Calculated properties

[PBEsol+D3] frankdicksonite (BaF2), (110) surface plane, 10.9 Å thin film (remark: doubtful: the pseudopotential, basis or grid may have caused an error): computed Eg (direct) = 6.375 eV [experiment: bulk BaF2 (Fm-3m): smallest direct gap 11.0 eV (far-UV reflectance)]
[HSE] BaYNO (Pca21), (010) surface plane, 8.4 Å thin film: computed Eg (direct) = 1.831 eV
[HSE] Sr2GeNAs (P21/m): computed Eg (direct) = 1.173 eV
[HSE] Cs2PoI6 (Fm-3m), (111) surface plane, 13.5 Å thin film: computed Eg (direct) = 2.645 eV
[PBEsol+D3(BJ)] ordered In0.5Ga0.5S (P63mc): computed Eg (direct) = 0.955 eV
[HISS] BaAl2Te4 (P4/nbm), (101) surface, 13.1 Å film: computed Eg (direct) = 2.696 eV
[GGA-PBEsol] Ca2MgO3 (Immm), (001) surface plane, 4.9 Å thin film: computed Eg (direct) = 1.625 eV
[HISS] LaAgAsF, (100) film, about 8 Å thick (on the ordered crystal's own axes): computed Eg (direct) = 0.452 eV
[DFT-LDA] ilmenite-type ZnSiO3 (R-3): computed Eg (direct) = 4.155 eV
[HISS] ordered ZnS0.25Se0.75 (P3m1): computed Eg (direct) = 2.910 eV
[HSE] K2Pb2AsSb (P3m1): computed Eg (direct) = 0.800 eV
[r²SCAN+D3(BJ)-ATM] Hg2ZnSTe2 (I-4m2) (remark: doubtful: the gap is so narrow that the bands may be crossed or inverted): computed Eg (direct) = 0.118 eV
[HSE] PbSeO4 (P21/c), (001) surface plane, 10.5 Å thin film: computed Eg (direct) = 5.124 eV [experiment: bulk PbSeO4 (P21/c): band gap 4.3 eV (powder, diffuse reflectance)]
[HSE] CdInPSe (R3m), (11-20) surface plane, 10.5 Å thin film: computed Eg (direct) = 1.908 eV
[HSE] CsBr3 (Pnma), (001) surface plane, 14.3 Å thin film: computed Eg (direct) = 3.557 eV
[HISS+SOC] Ba2HgO2Br2 (C2/m): computed Eg (direct) = 5.653 eV
[HSE] HgZn4S2Te3 (Cm), (010) surface plane, 8.3 Å thin film: computed Eg (direct) = 2.451 eV
[HSE] KBr2 (C2/m): computed Eg (direct) = 3.368 eV
[HISS] CsGaSe2 (C2/c), (100) surface plane, 10.5 Å thin film: computed Eg (direct) = 3.392 eV
[HSE] YbAuSb (P63mc), (10-10) surface, 8.1 Å film (remark: doubtful): computed Eg (direct) = 0.403 eV
[HSE] InAlSe2 (I4/mcm), (100) surface, 4.1 Å film (remark: doubtful): computed Eg (direct) = 0.524 eV
[SCAN] Al2Ge2O7 (C2/c), (001) surface plane, 4.6 Å thin film: computed Eg (direct) = 3.920 eV
[vdW-DF2] CuIrS2 (P21/m), (010) surface plane, 12.5 Å thin film: computed Eg (direct) = 0.248 eV
[HSE] Ga3AlP2Sb2 (P3m1), (11-20) surface, 10.2 Å film: computed Eg (direct) = 1.464 eV
[HSE] GaB4As5 (Imm2): computed Eg (direct) = 1.194 eV
[HSE] BeHg3S4 (I-42m), (100) surface plane, 5.6 Å thin film: computed Eg (direct) = 2.024 eV
[DFT-LDA] K2HgSeTe (P21/m), (010) surface, 9.1 Å film: computed Eg (direct) = 1.748 eV
[GGA-PBEsol] Pb2CdSe2Te (Immm), (010) surface plane, 6.1 Å thin film: computed Eg (direct) = 0.504 eV
[HSE] Ge4S2SeTe (P21/m), (010) surface plane, 7.8 Å thin film: computed Eg (direct) = 1.156 eV
[HSEsol] BaBi2O6 (Fddd): computed Eg (direct) = 2.563 eV [experiment: BaBi2O6 (P-31m): optical gap 1.93 eV (diffuse reflectance)]
[vdW-DF2] Pb3Se2Te (P-3m1), (11-20) surface, 8.8 Å film: computed Eg (direct) = 1.059 eV
[HISS] ordered ZnSe0.5Te0.5 (Cm), (010) surface plane, 8.3 Å thin film: computed Eg (direct) = 3.101 eV [experiment: bulk ZnSe0.5Te0.5 (alloy, F-43m): band gap 2.12 eV]